Computed values

Task: estimate the TM result for a P atom occupying a Te lattice site in Pd2BiTe3 [P-3m1] (1 in every 18 substituted) (remark: doubtful: it includes the strain energy of another functional's geometry).
Answer: substitution energy 0.78 eV

Q: What does DFT (LDA) give for the (100) surface of SrNi2Si [Pmmn] (4.0 Å film) (remark: doubtful: it includes the strain energy of another functional's geometry)?
A: The surface energy is 1.47 J/m².

Q: What does DFT (LDA) give for an Au atom occupying an Ag lattice site (next to 12 Ag) in PtAg4 [R-3m] (1 in every 28 substituted) (remark: doubtful: it includes the strain energy of another functional's geometry)?
A: The substitution energy is -0.16 eV.

Task: estimate the DFT (r2SCAN) result for Cd5ZnSTe5 [P3m1].
Answer: lattice constant a 4.496 Å and lattice constant c 22.20 Å

Q: What does DFT (PBEsol) give for the (0001) face of hcp elemental tin [P63/mmc] (film 5.3 angstroms in thickness)?
A: The surface energy is 0.34 J/m².
Experiment gives Sn (I41/amd) a mean surface energy of 0.685 J/m² (at the melting point).

Q: What does rVV10 give for a two-dimensional crystal of zirconium disulphide [R-3m] (layer count 1)?
A: The electron affinity is 5.38 eV.

Task: estimate the DFT (r2SCAN) result for Sc substituting for Np in a sheet of NpSeO5 (1 in 4).
Answer: net spin moment of the cell 0.000 μB and largest spin moment on one atom 0.000 μB

Task: estimate the GAM result for TaWMoP3 [R3].
Answer: density of states within about 0.4 eV of the Fermi level 0.416 states/eV per atom

Q: What does rVV10 give for a neutral Zn self-interstitial in zinc telluride [P-3m1] (Zn-rich limit, 36-atom supercell) (remark: doubtful)?
A: The formation energy is 1.12 eV.

Q: What does r²SCAN+SOC give for the (100) face of Ag4Zn5 [I4/mmm] (film 16.5 angstroms in thickness)?
A: The density of states within about 0.2 eV of the Fermi level is 0.297 states/eV per atom.

Task: estimate the DFT (PBEsol) result for an O atom occupying a N lattice site (next to 3 Sc and 3 Zr) in Sc5Zr3N8 [R-3m] (1 in every 16 substituted).
Answer: density of states within about 0.4 eV of the Fermi level 0.215 states/eV per atom

Task: estimate the DFT (r2SCAN) result for Ca2PtGe3 [P6/mmm].
Answer: lattice constant a 8.456 Å and lattice constant c 4.225 Å
In the lab, Ca2PtGe3 (P6/mmm) shows a = 8.45, c = 4.23 Å.

Q: What does DFT (PBEsol) give for Sc2RuZn2 [I4/mmm] (remark: doubtful)?
A: The density of states within about 0.2 eV of the Fermi level is 0.315 states/eV per atom.

Task: estimate the revTPSS result for ordered MoS0.5Te0.5Se [Pm] (remark: doubtful: it includes the strain energy of another functional's geometry).
Answer: formation energy -0.57 eV per atom

Task: estimate the DFT (r2SCAN) result for the (11-20) face of Au2SnSb [R-3m] (film 8.1 angstroms in thickness).
Answer: mean distance to the nearest neighbour 2.770 Å, distance between the film's outermost nuclei 6.116 Å and shortest distance between two atoms 2.730 Å

Q: What does DFT (r2SCAN) give for the (001) surface of FeCoNi3 [Cmcm] (6.9 Å film)?
A: The surface energy is 2.56 J/m².

Q: What does r²SCAN+D3(BJ) give for VSe2H [R3m]?
A: The median energy of the optical transitions is 3.429 eV.

Q: What does HISS give for W substituting for Zn in orthorhombic ZnGeN2 [Pna21] (1 in 8) (remark: doubtful: the moment doesn't fit the electron count, so bands are partly filled on this k-mesh)?
A: The calculated widest gap near the Fermi level is 2.608 eV, the calculated gap between filled and empty levels is 0.000 eV, the net spin moment of the cell is 1.75 μB and the largest spin moment on one atom is 0.647 μB.
In the lab, undoped ZnGeN2 (Pna21) shows a band gap of 3.2 eV.

Task: estimate the PBEsol+DMFT result for ZrTaCoSi2 [I-4m2].
Answer: largest lasting moment of a d shell in the paramagnet 0.644 μB and largest instantaneous moment of a d shell 1.526 μB

Q: What does DFT (r2SCAN) give for a Mg atom occupying a Mn lattice site in full-Heusler MnCu2In (1 in every 8 substituted)?
A: The lattice constant a is 6.191 Å, the mean distance from the doped site to its 8 nearest neighbours is 2.726 Å and the change in volume per atom is 1.130 %.

Q: What does DFT (PBEsol) give for NiZnGeO4 [Cmcm] (remark: not the ground state)?
A: The formation energy is -1.29 eV per atom.

Task: estimate the MACE-MPA-0 (machine-learned potential) result for a neutral Rh vacancy (5-fold site) in BaRh6Ge4 [P-6m2] (33-atom host supercell, chemical potentials taken from the elemental phases).
Answer: formation energy 1.72 eV

Q: What does DFT (r2SCAN) give for Rb2K2LiAgAs2 [P-1]?
A: The formation energy is -0.54 eV per atom.

Task: estimate the HSE12s result for the (001) face of Y2FeC2 [C2/m] (film 11.3 angstroms in thickness) (remark: doubtful: it includes the strain energy of another functional's geometry).
Answer: surface energy 1.92 J/m²